First-principles data

NaPtO$_3$ (R$\bar{3}$, No. 148) by hybrid DFT (HSE06) -> largest sphere-integrated Pt moment magnitude 0.32 μ_B, largest sphere-integrated O moment magnitude 0.18 μ_B
rhombohedral RbTl2UCl6 (rubidium thallium uranium chloride) (No. 146) by hybrid DFT (HSE06) -> largest sphere-integrated U moment magnitude 2.72 μ_B
Rb$_2$NaCeBr$_6$ (P2$_1$/c, No. 14) by hybrid DFT (HSE06) -> largest sphere-integrated Ce moment magnitude 0.99 μ_B
BaInMoF6 (P-3) by hybrid DFT (HSE06) -> largest sphere-integrated Mo moment magnitude 1.74 μ_B
K$_2$MnCl$_5$ (I4mm, No. 107) by hybrid DFT (HSE06) -> largest sphere-integrated Mn moment magnitude 3.68 μ_B
SrGaF6 (R-3m) by hybrid DFT (HSE06) -> largest sphere-integrated F moment magnitude 0.17 μ_B
Ba$_3$Fe$_2$PtO$_9$ (P$\bar{3}$m1, No. 164) by hybrid DFT (HSE06) -> largest sphere-integrated Fe moment magnitude 3.87 μ_B, largest sphere-integrated Pt moment magnitude 0.66 μ_B, largest sphere-integrated O moment magnitude 0.23 μ_B
Li$_2$BaPaF$_8$ (I$\bar{4}$, No. 82) by hybrid DFT (HSE06) -> largest sphere-integrated Pa moment magnitude 0.82 μ_B
CeDyHo2N4 (P2/m) by hybrid DFT (HSE06) (remark: 4f moments left out) -> largest sphere-integrated Ce moment magnitude 0.72 μ_B
ZnCrRhO$_4$ (Imma, No. 74) by hybrid DFT (HSE06) -> largest sphere-integrated Cr moment magnitude 2.47 μ_B
TbMnO3 (Pnma) by hybrid DFT (HSE06) (remark: 4f moments left out) -> largest sphere-integrated Mn moment magnitude 3.33 μ_B [experimental value: ordered moment 3.95 μB (for Mn, the largest moment in an elliptical cycloid, at 12 K, by neutron diffraction, on a powder)]
Ti3IBr7 (P1) by hybrid DFT (HSE06) -> largest sphere-integrated Ti moment magnitude 1.45 μ_B
orthorhombic Ba2ErCu3O7 (barium erbium copper oxide) (No. 47) by hybrid DFT (HSE06) (remark: 4f moments left out) -> largest sphere-integrated Cu moment magnitude 0.65 μ_B
SnVO(PO4) (P-1) by hybrid DFT (HSE06) -> largest sphere-integrated V moment magnitude 1.53 μ_B
IrBr$_3$Cl (Cc, No. 9) by hybrid DFT (HSE06) -> largest sphere-integrated Ir moment magnitude 0.46 μ_B, largest sphere-integrated Br moment magnitude 0.15 μ_B, largest sphere-integrated Cl moment magnitude 0.10 μ_B
Li2CrCl4 (C2/m) by hybrid DFT (HSE06) -> largest sphere-integrated Cr moment magnitude 3.45 μ_B